First-principles data

Cu3TaS2Te2 in Cmm2; mTASK; calculated Eg: 1.8 eV
AuCu2SiS4 in I-42m; rev-vdW-DF2; electronic DOS in a window of about ±0.2 eV centered on the Fermi energy: 0.672 states/eV per atom
skippenite (Bi2Se2Te), biaxially strained by -1.5% in the (0001) plane; DFT-LDA; calculated direct band gap: 0.439 eV; vs measured: unstrained Bi2Se2Te (alloy, R-3m): band gap 0.25 eV (ARPES at 10-80 K)
Ga5Al2As4Sb3 in R3m, -1% biaxial strain in the (10-10) plane; HISS; atomic volume: 25 Å³/atom
spinel MgSc2Se4; TASK; calculated Eg: 2.3 eV; vs measured: band gap 2.3 eV (powder, optical absorption)
Rh3P3ICl5 in P31m, trigonal; DFT-LDA; G_Hill: 16.14 GPa; Young's modulus (Voigt–Reuss–Hill average): 42.52 GPa; highest Γ-point phonon frequency of the simulation cell: 601.8 cm⁻¹; enthalpy of mixing ΔH_mix from the P3m1 end members RhPCl2 and RhPI2: 8.733 meV atom⁻¹; ν_VRH: 0.317
MgHfF6 in Fm-3m, cubic; DFT-LDA (remark: doubtful); hole effective mass mh* harmonically averaged over directions: 3.162 m_e
In5GaP5As in P3m1, trigonal, biaxially strained by +2% in the (11-20) plane; r2SCAN+SOC; atomic volume: 26 Å³/atom
Ca4TeSF4 in C2/m, monoclinic, cell parameters taken from Ca4SeSF4; r2SCAN+D3(BJ)-ATM; average high-frequency dielectric constant: 3.605; isotropically averaged refractive index n(λ → ∞): 1.899
MgZn3O4 in R-3m, rhombohedral, at p = 4 GPa; DFT (PBEsol); atomic volume: 9 Å³/atom
YGe2NbO8 in I-4; DFT (PBEsol); lowest optical phonon frequency at Γ (imaginary shown as negative): 132.1 cm⁻¹; average high-frequency dielectric constant: 5.311; isotropic average of the lattice thermal conductivity tensor at room temperature: 5.412 W m⁻¹ K⁻¹; basal-plane (⊥ c) lattice thermal conductivity at room temperature: 6.219 W m⁻¹ K⁻¹; lattice contribution to the c-axis thermal conductivity at room temperature: 3.797 W m⁻¹ K⁻¹; isotropic average of the lattice thermal conductivity tensor at room temperature in the absence of isotopic disorder: 5.437 W m⁻¹ K⁻¹
AlB2P2As in Imm2, orthorhombic, biaxially strained by +0.5% in the (100) plane; r2SCAN meta-GGA; strain energy per atom: 0.689 meV atom⁻¹; ⟨σ∥⟩ (tension positive): 1.553 GPa
Ca3Al2Te6 in R3, rhombohedral, -3% biaxial strain parallel to (0001), zero out-of-plane strain; DFT (PBEsol); lowest optical phonon frequency at Γ (imaginary shown as negative): 30.84 cm⁻¹
Li2TiN2 in P-3m1, +2.4% uniaxial strain along [1-100]; HSE06 hybrid DFT; calculated direct band gap: 2.429 eV
TiW3CN3 in P-6m2; WC; electronic DOS in a window of about ±0.2 eV centered on the Fermi energy: 0.267 states/eV per atom
Sr2SiO4 in P21/m, monoclinic, at p = 4 GPa; DD-PBE0+SOC; calculated direct band gap: 8.214 eV
KAlSeS in C2, monoclinic; WC; effective mass of electrons: 0.33 m_e
NaCdPS4 in I-4, tetragonal; r2SCAN meta-GGA; effective mass of electrons: 0.45 m_e
SrCa2Ga4 in Immm, orthorhombic, biaxially strained by +1.2% in the (001) plane; r2SCAN meta-GGA (remark: doubtful: two programs disagree under PBEsol); first-shell Ga bond distance (max.): 2.530 Å
CdAlAsTe in R3m; DFT-LDA; calculated Eg: 0.4 eV
Sc6GaN7 in Immm; TASK; calculated direct band gap: 1.322 eV
Cs4Mg2Cd2As3P in Fmm2, orthorhombic; r2SCAN meta-GGA; atomic volume: 31 Å³/atom
HfNb4 in R-3m; DFT-LDA; electronic DOS in a window of about ±0.2 eV centered on the Fermi energy: 1.425 states/eV per atom
K2AgCuTe2 in P-6m2, hexagonal; DFT (PBEsol); effective mass of electrons: 0.07 m_e